Simulation summary

cubic Mg₂Si, under biaxial strain of +1% in the (111) plane; DFT-r2SCAN; atomic volume 21.5 Å³ per atom [measured: unstrained Mg2Si (Fm-3m): volume 21.22 Å³/atom (diffraction)]
Pb2SeTe (Pmc21); DFT-HSE06; calculated band-gap energy 1.39 eV [measured: PbSe0.5Te0.5 (alloy, Fm-3m): band gap 0.3 eV (300 K, optical gap)]
CsLaO₂ (P6₃/mmc); r²SCAN+D4; atomic volume 21.0 Å³ per atom
ordered BeTe₀.₅S₀.₅ (P2/m); mBJ; m_e* 0.50 m₀
ordered Sr₀.₅Ca₀.₅Ag₂ (Cm); DFT-r2SCAN; DOS near E_F (about ±0.4 eV) 0.367 states/eV per atom; highest Γ-point phonon frequency of the simulation cell 160.9 cm^-1; energy of mixing ΔE_mix (reference states: CaAg₂ and SrAg₂, both in space group Imma) 6.398 meV/atom
Cu2ZnSiSe2Te2 (C2); mBEEF (remark: doubtful: it includes the strain energy of another functional's geometry); enthalpy of formation -0.31 eV per atom
BaMgAl₃ (I4̄m2); LAK; enthalpy of formation -0.21 eV per atom
SrMg2Sn2 (I4/mmm), -1.2% uniaxial strain along [110]; DFT-PBEsol (remark: without LO-TO splitting); top zone-centre optical mode 249 cm^-1